Simulation summary

| crystal | space group | system | lab value | method | remark | result |
|---|---|---|---|---|---|---|
| Si(100)-(2×1), with one H on each dimer atom | - | reaction Si-H* + MnCp2 → Si-Mn(C5H5)* + CpH (ligand exchange on a hydrogen-ended surface), 1.18 nm² cell | - | r²SCAN+rVV10 | - | zero-point energy correction to the adsorption energy before reaction 0.07 eV; zero-point correction to ΔE_rxn, from the separated reactants to the separated products 0.07 eV |
| ZnS (wurtzite), Ca content 41.7% of cation sites | - | zero pressure, one Zn28Ca20S48 SQS | - | HSE06 | not checked against measurements | ε11^S (static, ⊥ c) 8.95; ε∥(0) for E ∥ c at fixed strain 11.21; high-frequency relative permittivity ε∞ perpendicular to c 4.38; ion-clamped dielectric constant parallel to c 4.52 |
| N adsorbed on clean Nb(110), coverage 4.3 nm⁻² | - | reaction NH3(g) → N(surface) + 3/2 H2(g), surface unit cell of 0.92 nm² | - | r²SCAN+rVV10 | this method missed its lab check | integral reaction energy at this coverage, averaged from zero coverage -2.08 eV |
| OH⁻-mediated scission of the Si-O bond in Si(OH)3-OH, in water | - | 6 additional explicit H₂O, etchant at 1 mol L⁻¹, associative reaction path | - | LC-ωPBE-D3(BJ)/SMD//B3LYP-D4 | this method missed its lab check | free energy of the pre-reaction complex with respect to the isolated reactants at 25 °C -15.1 kJ mol⁻¹; free energy of TS1 (Si–O formation with H transfer) relative to the isolated reactants at 25 °C 38.0 kJ mol⁻¹; Gibbs free energy of the intermediate (adduct) relative to the separated reactants at 25 °C 6.4 kJ mol⁻¹; G_rel of transition state 2 (H transfer and Si–O bond rupture, 25 °C, zero at the isolated reactants) 44.2 kJ mol⁻¹; Gibbs free energy of the product complex relative to the separated reactants at 25 °C -15.8 kJ mol⁻¹ |
| InGaZnO4 in a low-density amorphous state at 5.53 g/cm³ | - | O atom (neighbours In at 2.16 Å (which has 6 O), Zn at 2.21 Å (5 O), In at 2.24 Å (4 O), In at 2.25 Å (6 O); 3.24 Å from the defect) at an O vacancy holding one H (charge 0; as H on metal; the missing O was bonded to 1 In, 1 Ga and 1 Zn; nearest metals Ga at 1.7 Å, Zn at 2.2 Å, In at 2.6 Å, Zn at 3.1 Å and Zn at 3.5 Å) | - | r2SCAN | not checked against measurements; a learned potential made the glass; this form is never the stable one in HSE06 | ¹⁷O a_iso -49.3 MHz; principal ¹⁷O HFCC (smallest in magnitude) -37.5 MHz; intermediate-magnitude principal component of the oxygen-17 hyperfine interaction -37.7 MHz; largest-magnitude principal value of the ¹⁷O hyperfine tensor -72.6 MHz |
| gas-phase reaction MoCl4 + HBr → MoBrCl3 + HCl | - | - | - | CCSD(T)//ωB97X-D3(BJ) | the same calculation in ωB97M-V missed its lab check on activation energies; its basis overbinds saddles with such heavy atoms, so the barrier is probably too low | TS enthalpy relative to isolated reactants (triplet surface, T = 298 K) 46.6 kJ mol⁻¹ |
| CCHCC adsorbed on the Al/Ru termination of RuAl(110) | - | - | - | rev-vdW-DF2 | - | sum of net atomic Bader charges over the adsorbate -1.76 e; adsorption-induced work function shift Δφ for a surface area of 1.01 nm² per adsorbate -0.17 eV; highest-frequency harmonic mode of the adsorbate 3062 cm⁻¹ |
| the reaction cyclo[C(CH2)CCCHCH(O)]* → cyclo[C(CH)CCCHCH(O)]* + H* on Ir(100) | - | - | - | optB88-vdW//rev-vdW-DF2 | not checked against measurements | reaction energy E_rxn, non-interacting separate adsorbates 0.34 eV |
| bare Ge(100), with buckled dimers (p(2×2)) | - | N atom (in C2H6N; bonded to 2 C, and to Ge of the surface) of the adsorbed product of the step SiH(NMe2)3 → SiH(NMe2)2* + NMe2*, coverage 0.78 per nm² | - | PBEsol ΔSCF on r²SCAN+rVV10 geometries | not checked against measurements; the product may have lower forms | N 1s core-level shift (CLS) referenced to N with 2 C and one Si as bonded neighbors in the free tris(dimethylamino)silane (3DMAS) molecule -1.31 eV |
| encounter complex for gas-phase conversion of Sc(CH3)Br2 and Al(CH3)3 into Sc(CH3)2Br and Al(CH3)2Br by ligand exchange | - | singlet state | - | ωB97X-D3(BJ) | - | entropy minus the summed entropies of the isolated reactants, all at 1 bar and 298 K -211.8 J/(mol K); length of the additional Sc-Al bond between the two reactants 2.78 Å; MBO of the extra Sc–Al bond between the two reactants 0.18; length of the additional C-Al bond between the two reactants 2.12 Å; MBO of the extra C–Al bond between the two reactants 0.55; net Hirshfeld charge on the first reactant moiety -0.02 e |
| gas-phase ion-pair formation e⁻ + Y(OH)(OiPr)2 → Y(OiPr)2⁺ + OH⁻ + e⁻ | - | - | - | r²SCAN-D4//ωB97X-D3(BJ) | not checked against measurements | thermodynamic threshold energy at 0 K 8.76 eV |
| OsSi (osmium monosilicide) | Pm-3m | substrate-free layer, 1.03 nm thick, parallel to the (100) plane, 7-atomic-layer slab with two Si-terminated surfaces | - | PBEsol on rescaled r²SCAN geometries | functionals differ widely on its moments | maximum atomic magnetic moment 0.00 μ_B |
| GaAs | F-43m | Ge on As's site at the Ga core of the 90° Shockley partial, Burgers vector 1/6⟨112⟩, line along ⟨110⟩, glide plane (111), core structure: glide set, with the double-period reconstruction, one defect per 16.0 Å of line | - | r2SCAN | - | nearest-neighbour distance of Ge in the bulk, charge state -1 2.40 Å; q_Löwdin(Ge), bulk, defect charge -1 -0.16 e |
| wurtzite ZnO | P63mc | Li on Zn's site next to S on O's site, charge 0, spin 1/2, about Cs symmetry, nucleus: S with 3 Zn at 2.28 to 2.30 Å and 1 Li at 2.43 Å, part of the defect and with the most spin | - | PBEsol on HSE06 geometries | this charge is never the stable one; the isotropic part lacks core polarization | A_iso(³³S) 11.8 MHz; b(³³S) [A∥ = a + 2b] 31.3 MHz |
| reaction Ru(PhEt)(chd)* → Ru(chd)* + PhEt* on Ru(10-15) precovered with 5.9 O per nm² | - | 1.69 nm² cell, PhEt: ethylbenzene, chd: 1,3-cyclohexadiene | - | harmonic transition-state theory on rev-vdW-DF2 | this method missed its lab check on clean surfaces' barriers; a bond is so stretched that an adsorbate may be little more than its pieces; the layer rearranges into a higher form than its reference, and a lower one may exist; the search may have missed a lower arrangement of the layer; may be too fast, as any rise to the separated fragments isn't counted | log10(kf/s⁻¹) at 200 °C 13.0; log10(kf/s⁻¹) at 300 °C 13.1; log10(kf/s⁻¹) at 400 °C 13.1 |
| RuSi (ruthenium monosilicide) | Pm-3m | Br interstitial (Br_i), most favorable site, Br coordination: 2 Si + 4 Ru, host Si off-lattice | - | r2SCAN | rough, from a coarse k-mesh | Ω_rel 34.4 Å³ |
| alpha-cristobalite SiO2 (101) surface carrying 4.9 × 10¹⁴ single silanols/cm² | - | band of the Si-O stretch of OH bonded to Si (mixed with the motion of the slab's own bonds; 3 modes per cell) at the reacting site after the step Hf-O-H* + ZnEt2 → Hf-O-ZnEt* + C2H6 (earlier: HfCl4 binds at O-H and loses Cl as HCl, then H2O replaces the grafted group's Cl with OH, releasing HCl (three times)), 1.6 nm² supercell | - | rev-vdW-DF2 | such values missed their lab check in r2SCAN+rVV10; the product may have lower forms | mean harmonic wavenumber weighted by IR intensity 924 cm⁻¹ |
| the reaction Ni(EtCp)* → Ni* + (EtCp)* on Ni/Si-terminated NiSi(010) (axes b < a < c) | - | - | - | optB88-vdW//rev-vdW-DF2 | this method puts whole depositions too far uphill | reaction energy E_rxn, non-interacting separate adsorbates -0.29 eV |
| ScAl | Pm-3m | substitutional Nb on the Sc site (Nb_Sc) | - | PBEsol on r²SCAN geometries | not checked against measurements | solution energy of Nb relative to bulk Nb and bulk Sc 1.11 eV |
| Si at the [1-10]-tilt Σ3 (112) coherent twin boundary in body-centered cubic W | - | solute in place of W, solute density per area 8.13 nm⁻² | - | PBEsol + Landauer transport | the same calculation in r2SCAN missed its lab check on pure metals' clean boundaries; the solute changed the boundary's structure; may not be converged | increase in resistance-area product over the clean boundary 0.918 fΩ m²; AR 1.88 fΩ m²; mean electron reflection probability 63.4 %; Landauer conductance per unit cross-sectional area 0.3371 ×10¹⁵ S/m² |
| Cu on the Mo site at the coincidence interface between tetragonal MoSi2(110) and Ti-terminated TiN(111) | - | most compressed Mo site, solute density 1/0.71 nm⁻², coincidence cell 4:9, twist 0.1°, ε(TiN) = 0.9%, 0.6% | - | r2SCAN | not checked against measurements; an idealized interface, with no sites tried inside the TiN | bulk-to-segregation-site energy difference for the solute, substitutional in bulk MoSi2 as reference (negative = exothermic segregation) -0.03 eV |
| clean monoclinic HfO2(001) surface | - | C atom (bonded to 3 H and Si; one of 2 alike) of intact adsorbed SiMe2(NMe2)2, adsorbed at a surface density of 0.95 × 10¹⁴ per cm² | - | r²SCAN ΔSCF on r²SCAN+rVV10 geometries | not checked against measurements; the surface is metastable, as it has a lower form; a bond of the surface opens | C 1s binding energy shift relative to C bonded to 3 H and one Si in gas-phase SiMe2(NMe2)2 0.41 eV; initial-state term of the carbon 1s core-level shift (CLS), taking carbon bonded to 3 H and Si in an isolated (CH₃)₂Si[N(CH₃)₂]₂ molecule as zero 1.27 eV; final-state contribution to the C 1s binding-energy shift relative to C bonded to 3 H and Si in gas-phase SiMe2(NMe2)2 -0.86 eV |
| cubic scandia | Ia-3 | diffusion of the Al_Sc-V_Sc complex, path: the lowest for long-range travel, charge -3 | - | r2SCAN | the pair may not be bound; not checked against measurements | activation barrier for hopping 2.09 eV |
| TiSi2 (titanium disilicide) | Cmcm | - | TiSi2 (Fddd): formation enthalpy -171 kJ/mol, or -0.591 eV/atom (solute-solvent drop calorimetry) | r2SCAN | - | formation energy per atom -0.6 eV atom⁻¹ |
| clean amorphous Al2O3 | - | C atom (in C2H5O; bonded to 3 H and C) of reacted EtOH (split into C2H5O (on Al) and H (on O)), adsorbed at a surface density of 0.90 × 10¹⁴ per cm² | - | HSE06 ΔSCF on r²SCAN+rVV10 geometries | not checked against measurements; one small patch, and a learned potential made the glass; other products may be lower | C 1s binding energy shift referenced to gas-phase ethanol (C bonded to 3 H and C) -0.80 eV |
| 4H-silicon carbide | - | complex of a C monovacancy and substitutional vanadium on the Si site, C_h plus Si_h, net spin 1 μB at charge +2, 2 μB at charge +1, metastable at charge +2 | - | HISS | such barriers missed their lab check, and real ones can be far lower | classical barrier for hole capture at charge state +1 (configuration-coordinate diagram) 0.01 eV; Marcus barrier for valence-band hole capture by the +1 charge state 0.01 eV |
| InSb (indium(III) antimonide) | - | substitutional K on the In site (K_In) | - | r²SCAN+rVV10 | - | QTAIM charge of the K atom with the defect in the 0 charge state 0.75 e |
| a-GaZnO (Ga:Zn = 1:5) | - | O atom (bonded to 4 Zn; to 5 Zn without the defect; 3.00 Å from the defect) at an O vacancy holding two H (charge +2; as one H on metal and a hydroxyl; the missing O was bonded to 1 Ga and 3 Zn; nearest metals Ga at 1.7 Å, Zn at 2.1 Å, Zn at 2.1 Å, Zn at 2.3 Å and Zn at 3.4 Å) | - | LAK on r²SCAN geometries | such values missed their lab check; a learned potential made the glass; the sign means little, as η is near 1 | C_Q(¹⁷O) -1.84 MHz |
| AlN (aluminum nitride) | - | complex of substitutional Ga on the Al site and substitutional B on the Al site (Ga_Al–B_Al), charge +1, spin 1/2, about C1 symmetry, nucleus: Ga with 4 N at 1.93 to 2.04 Å, part of the defect, 3.74 Å from the atom with the most spin | - | HSE06 | the isotropic part lacks core polarization | ⁶⁹Ga isotropic hyperfine coupling -0.89 MHz; dipolar hyperfine coupling T(⁶⁹Ga) (A∥ = A_iso + 2T) 0.35 MHz |
| Al (aluminum) | Fm-3m | tungsten atoms randomly occupying aluminum lattice sites, 12.0 defects per 100 lattice sites, static lattice, directionally averaged | - | PBEsol + Kubo-Greenwood | - | residual electrical resistivity 87.2 μΩ-cm; ratio of residual resistivity ρ0 to defect content 7.3 μΩ cm per % of sites |
| single Ru adatom on monolayer h-BN under 3% of biaxial tension | - | - | - | transition-state theory on HSE06//r²SCAN+rVV10 with r²SCAN+rVV10's prefactor | the same calculation in r2SCAN+rVV10 missed its lab check on barriers | k_hop per path along the easiest direction (T = 25 °C) 1.5e+06 s⁻¹; k_hop per path along the easiest direction (T = 100 °C) 2.8e+07 s⁻¹; k_hop per path along the easiest direction (T = 250 °C) 7.8e+08 s⁻¹; k_hop per path along the easiest direction (T = 400 °C) 4.9e+09 s⁻¹ |
| monoclinic ZrO2 | P21/c | La on Zr's site next to Ti on Zr's site, charge 0, spin 1/2, about C1 symmetry, nucleus: O with 3 Zr at 2.05 to 2.18 Å, 2.71 Å from the atom with the most spin | - | r²SCAN on HSE06 geometries | a lower, rearranged state exists | ¹⁷O quadrupole coupling constant -0.48 MHz; atomic spin population (Voronoi partitioning) 0.025 electrons |